Computed values

- galena (lead sulfide): B3LYP G_iso 30.9 GPa, isotropic Young's modulus 77.3 GPa, aggregate Poisson's ratio 0.252, c11 117 GPa, c12 19.6 GPa, c13 19.6 GPa [expt.: shear modulus = 33 GPa (cubic, 293 K, polycrystal average from single-crystal data), Young's modulus = 70.2 GPa (300 K, ultrasonic pulse-echo), Poisson's ratio = 0.276 (isotropic average of measured elastic constants), C11 = 124 GPa (galena, 298 K), C12 = 29.8 GPa (galena, single crystal, 298 K)]